{"compound": "Ta8CoSiSb4H2", "space_group": "No. 97", "method": "r2SCAN meta-GGA", "volume [Å³/atom]": 17.5}
{"compound": "Hf10Tl2Ga3C6", "space_group": "No. 187", "method": "r2SCAN meta-GGA", "volume [Å³/atom]": 16.4}
{"compound": "TiMo3N4", "space_group": "No. 186", "method": "r2SCAN meta-GGA", "volume [Å³/atom]": 9.9}
{"compound": "ScAl7P8", "space_group": "No. 156", "method": "r2SCAN+rVV10", "volume [Å³/atom]": 21.1}
{"compound": "Cu(N2)(AsF6)", "space_group": "No. 19", "system": "no spin", "method": "r2SCAN+rVV10", "volume [Å³/atom]": 13.6}
{"compound": "In6Zr9N13", "space_group": "No. 164", "method": "DFT (PBEsol)", "volume [Å³/atom]": 15.0}
{"compound": "TaAsO4", "space_group": "No. 33", "method": "r2SCAN meta-GGA", "volume [Å³/atom]": 13.3}
{"compound": "Cu3Mn3O8", "space_group": "No. 96", "method": "r2SCAN meta-GGA", "volume [Å³/atom]": 10.0}
{"compound": "Li4BiNb3O12", "space_group": "No. 146", "method": "r2SCAN meta-GGA", "volume [Å³/atom]": 10.8}
{"compound": "Nb3Te2", "space_group": "I4/mmm", "method": "r2SCAN+rVV10", "volume [Å³/atom]": 22.6}
{"compound": "Hf2CuAl3", "space_group": "No. 194", "method": "r2SCAN meta-GGA", "volume [Å³/atom]": 16.4}
{"compound": "Nb2CoOsSn2", "space_group": "I-42d", "method": "r2SCAN meta-GGA", "volume [Å³/atom]": 18.9}
{"compound": "LuAlO3", "space_group": "No. 194", "method": "r2SCAN meta-GGA", "volume [Å³/atom]": 11.3}
{"compound": "double perovskite LiLa2MoO6", "lab value": "volume = 12.54 Å³/atom (295 K, diffraction)", "method": "r2SCAN+U", "volume [Å³/atom]": 12.6}
{"compound": "Mg3(BO3)2", "space_group": "No. 148", "lab value": "Mg3(BO3)2 (Pnnm): volume = 9.29 Å³/atom (diffraction)", "method": "HSE06 hybrid DFT", "volume [Å³/atom]": 9.2}
{"compound": "PdGa15O17F15", "space_group": "P2", "method": "r2SCAN+rVV10", "volume [Å³/atom]": 10.7}